First-principles data

monoclinic GeN4Si2 (Pm, #6), at 10 GPa by DFT (PBEsol) → V/N 10.7 A^3/atom
orthorhombic CaCuOS (Cmcm, #63) by revTPSS → mean density of states in a window of roughly ±0.2 eV centred on EF 0.580 states/eV per atom
Cd5Sn (R32), +2% biaxial strain in the (0001) plane by DFT (PBE) (remark: doubtful) → strain energy per atom 4.048 meV atom⁻¹
Ga4Te3Se (P-3m1), P-3m1 order with 17% unlike pairs by PET-MAD-S 1.6+D3(BJ) (machine-learned potential) → compression modulus 28 GPa
trigonal SSe3TaW (P3m1, #156), -3.6% biaxial strain in the (11-20) plane, other dimensions held by rVV10 → mean density of states in a window of roughly ±0.2 eV centred on EF 0.424 states/eV per atom, strain energy per atom 24.85 meV atom⁻¹, avg. in-plane stress (+ = tension) -5.683 GPa
monoclinic C4Nb2TaTi (P2/m, #10), +2.4% biaxial strain in the (100) plane by DFT (PBEsol) → mean density of states in a window of roughly ±0.2 eV centred on EF 0.356 states/eV per atom
cubic AgAu2Sn (Fm-3m, #225) by SevenNet-0 (machine-learned potential) → V/N 19.9 A^3/atom
orthorhombic ordered Sn0.5Ge0.5N (Ima2, #46), -2.25% biaxial strain in the (001) plane by vdW-DF-C09 → V/N 13.7 A^3/atom
InS, sheet by DFT (PBEsol) → theoretical band-gap energy 1.82 eV
anatase O2Ti, +2% uniaxial strain along [001], other dimensions held by DFT (LDA) → avg. NN distance rNN 1.922 angstrom, shortest Ti–neighbor distance in the first coordination shell 1.922 angstrom, longest Ti–neighbour distance in the first coordination sphere 1.986 angstrom
rhombohedral Ba2ClF3 (R3m, #160), on the lattice of Sr2F3Cl by HSE06@PBE → theoretical band-gap energy 7.73 eV
tetragonal C2TaV (P4/mmm, #123) by DFT (PBE) (remark: without LO-TO splitting) → highest optical phonon frequency at Γ 673 1/cm
hexagonal Sn (P63/mmc, #194) by TPSS → V/N 36.1 A^3/atom; vs expt.: Sn (I41/amd): volume = 27.05 Å³/atom (diffraction)
trigonal Pt3Se5Te (P31m, #157) by DFT (PBEsol) → mean density of states in a window of roughly ±0.2 eV centred on EF 0.293 states/eV per atom
orthorhombic O4TiW (Cmmm, #65), +2.4% biaxial strain in the (001) plane, other dimensions held by DFT (PBE) (remark: doubtful) → strain energy per atom 20.08 meV atom⁻¹
hexagonal CFKO3Sr (P-6m2, #187), +4.5% uniaxial strain along [0001], other dimensions held by DFT (PBEsol) → electron effective mass 0.61 m0